Simulation summary

- Ga₂SeS, 2D form: DFT-PBE (remark: doubtful) E_vac − E_VBM 6.18 eV
- Ge₃C (P3m1), (112̄0) surface plane, 9.0 Å film: DFT-PBEsol surface formation energy 0.50 J/m^2
- NaScPd₂ (P4/mmm), (110) surface plane, 9.1 Å film: PET-OMAD-S (machine-learned potential) surface formation energy 0.92 J/m^2
- corundum V₂O₃, (0001) surface plane, 9.5 Å film: DFT-PBEsol surface formation energy 1.89 J/m^2
- GaAl4P5 (I-4): PBE+D3(BJ) (remark: doubtful: it includes the strain energy of another functional's geometry) formation energy from the elements -0.59 eV per atom
- CdZnSe2 (P3m1): HSE06@PBE theoretical lowest direct bandgap 1.754 eV; vs measured: CdZnSe2 (alloy, F-43m): band gap 2.1 eV (experimental value quoted from Adachi's 2009 compilation)
- γ-HMnO₂ (P2₁/c), neutral vacant H site, 32-atom cell: DFT-PBEsol (remark: doubtful) total spin magnetic moment of the cell 0.121 Bohr magnetons, highest spin magnetic moment among all atomic sites 2.950 Bohr magnetons
- HfTaSe₂Te₂ (Pm): rev-vdW-DF2 (remark: doubtful: it includes the strain energy of another functional's geometry) formation energy from the elements -0.78 eV per atom
- Fe₂PtPd (I4/mmm): DFT-PBEsol average volume per atom 13.3 Å³ per atom
- SiC3 (C2): DFT-r2SCAN average volume per atom 7.7 Å³ per atom
- ZrNi, (001) surface slab, about 8 Å thick: DFT-PBEsol electronic DOS in a window of about ±0.2 eV centered on the Fermi energy 0.949 states/eV per atom
- NaLiCu₂Hf₄Se₁₀ (Amm2): DFT-PBE (remark: doubtful: the cell and its end members may not have kept one structure) mixing energy relative to NaCuHf₂Se₅ and LiCuHf₂Se₅ in the Cmcm structure 0.494 meV per atom